Calculated properties

| Compound | Space group | Case | Functional | Remark | Mean atomic volume [Å³ per atom] | measured |
|---|---|---|---|---|---|---|
| In3Pd2 | P-3m1 | ε_biax = +2.4% in the (0001) plane | CHGNet 0.3.0 (machine-learned potential) | - | 21 | - |
| L12 PtFe3 | - | - | EAM (force field) | - | 12 | volume 14.49 Å³/atom (diffraction) |
| Cu2IrBa | R-3m | - | HISS | - | 22 | - |
| Al2Cu2PtIr | Fmm2 | - | HSEsol+SOC | - | 14 | - |
| Pt3Rh5 | I-4m2 | - | MACE-MPA-0 (machine-learned potential) | - | 15 | - |
| theta-CuAl2 | - | - | HSE06 | - | 15 | volume 14.96 Å³/atom (diffraction) |
| PdMn5 | P-3m1 | - | r²SCAN | doubtful | 11 | - |
| Ge6Se5Te | C2/m | - | GGA-PBEsol | - | 22 | - |
| GaInNa2Se4 | I-4 | - | PET-OMAD-S+D3(BJ) (machine-learned potential) | doubtful: it relaxed to a cell whose proportions differ from the given one's by over 8% | 26 | - |
| Pt3ZrSr2Sb4 | P-4m2 | ε_biax = -2.4% in the (001) plane | GGA-PBEsol | - | 23 | - |
| V2Sc2O7 | C2/m | collinear AFM, moments changing sign from one (110) plane to the next | SOGGA | - | 12 | - |
| Ta6ZrC7 | C2/m | ε_biax = +3% in the (001) plane | GGA-PBEsol | - | 12 | - |
| AlIrNbLi | P-42m | - | HSEsol | - | 14 | - |
| C6FI2N3O6 | C2 | +1% strain applied along the [001] axis | PET-MAD-S 1.6+D3(BJ) (machine-learned potential) | - | 16 | - |
| SnKAs | P6_3mc | ε_biax = +2% in the (10-10) plane | GGA-PBEsol | - | 32 | unstrained SnKAs (P63mc): volume 31.21 Å³/atom (diffraction) |
| AsSBr | P-1 | - | rVV10 | - | 26 | - |
| Nb2Mo5 | C2/m | +1.5% biaxial strain in the (001) plane | r²SCAN | - | 17 | - |
| AgPd8 | I4/mmm | - | GFN1-xTB (tight binding) | - | 16 | - |
| Pt2Ni7 | P-31m | - | MACE-MPA-0 (machine-learned potential) | - | 12 | - |
| Mo4Al3 | Fmmm | - | GGA-PBEsol | - | 15 | - |
| Fe5Pt4Ni | Pmmm | - | GGA-PBEsol | - | 13 | - |
| rock-salt lanthanum nitride | Fm-3m | external pressure of 6 GPa | r²SCAN | - | 18 | LaN (Fm-3m) at ambient pressure: volume 18.62 Å³/atom (diffraction) |
| Pt6ZnMg | Fm-3m | ε_biax = -1.6% in the (111) plane | r²SCAN | - | 15 | - |
| elpasolite GaKCs2F6 | - | - | GGA-PBEsol | - | 18 | - |
| Sc4AgGa2In | R-3m | at 4 GPa | GGA-PBEsol | - | 19 | - |
| hafnium nitride | P6_3/mmc | starting from the NiAs-type structure | r²SCAN | - | 12 | HfN (Fm-3m): volume 11.53 Å³/atom (diffraction) |
| Mn2GdSi2 | I4/mmm | - | GGA-PBEsol | - | 15 | - |
| PbGe3O8 | C2/m | - | MACE-MPA-0 (machine-learned potential) | - | 11 | - |
| MgBaO2 | P4/mmm | - | r²SCAN | - | 17 | - |
| CrVCaB6 | Imm2 | ε_biax = +1.6% in the (001) plane | r²SCAN | - | 10 | - |
| CuCoRhTa | F-43m | - | HSE06 | - | 13 | - |
| NiPtCoFe | Pmmm | ε_biax = +0.5% in the (001) plane | EAM (force field) | - | 12 | - |